compound & space group & system & functional & volume [Å³ per atom] & measured \\
\hline
rock salt strontium sulphide & - & +3% uniaxial strain along [001] & PET-MAD-S 1.6 (machine-learned potential) & 28.2 & unstrained SrS (Fm-3m): volume 27.14 Å³/atom (diffraction) \\
InBSBr4 & F-43m & - & PET-MAD-S 1.6 (machine-learned potential) & 31.2 & - \\
SnInAg5Sb & Pmm2 & - & PET-OMAD-S (machine-learned potential) & 19.5 & - \\
AlInPAs & Pmm2 & +1.2% biaxial strain in the (001) plane & PET-MAD-S 1.6+D3(BJ) (machine-learned potential) & 24.1 & - \\
BiTlCs2Br6 & Fm-3m & -0.75% biaxial strain in the (001) plane & DFT (PBE) & 43.6 & - \\
Bi2S3 (bismuth trisulfide) & R-3m & +1.5% biaxial strain in the (0001) plane & PET-MAD-S 1.6+D3(BJ) (machine-learned potential) & 26.3 & unstrained Bi2S3 (Pnma): volume 24.91 Å³/atom (diffraction) \\
PtFeSb & P-62m & - & MACE-MPA-0 (machine-learned potential) & 17.1 & - \\
YKS2 & R-3m & - & r2SCAN meta-GGA & 25.9 & volume 25.54 Å³/atom (293 K, diffraction) \\
Sn2GeC & P-4m2 & +2% biaxial strain in the (001) plane & DFT (PBEsol) & 22.0 & - \\
Ta3HfC4 & Pm-3m & at 7.5 GPa & RPBE & 11.4 & - \\
WTiO5 & Pmn21 & - & DFT (PBE) & 13.5 & - \\
WTiN2 & R-3m & - & PET-OMAD-S (machine-learned potential) & 9.6 & - \\
Mo4GaSe8 & F-43m & -1.2% biaxial strain in the (110) plane & DFT (PBEsol) & 19.7 & unstrained Mo4GaSe8 (F-43m): volume 20.17 Å³/atom (100 K, diffraction) \\
PbSi2Ge3 & I-4m2 & - & r2SCAN meta-GGA & 24.3 & - \\
NaAlHf2O6 & P4/mmm & - & DFT (PBEsol) & 12.9 & - \\
VSr2AlO6 & P4/mmm & - & DFT (PBE) & 11.4 & - \\
CoTi & Pm-3m & at 6 GPa & revPBE & 13.0 & - \\
W2VN3 & R32 & - & PET-OMat-S (machine-learned potential) & 9.8 & - \\
Ni4CoSi10 & C2/m & -1% biaxial strain in the (001) plane & DFT (PBEsol) & 12.7 & - \\
Sr2HfNbO6 & P4/mmm & - & DFT (PBE) & 13.9 & - \\
Nb2LiNaO6 & R3 & -2.4% uniaxial strain along [0001] & r2SCAN meta-GGA & 11.2 & - \\
InPtLa & P-62m & - & PET-MAD-S 1.6 (machine-learned potential) & 23.9 & - \\
NbWO5 & Pmmm & - & SevenNet-0 (machine-learned potential) & 14.3 & - \\
Sr2Hf7O16 & R-3 & -2.25% biaxial strain in the (0001) plane & DFT (PBE) & 12.3 & - \\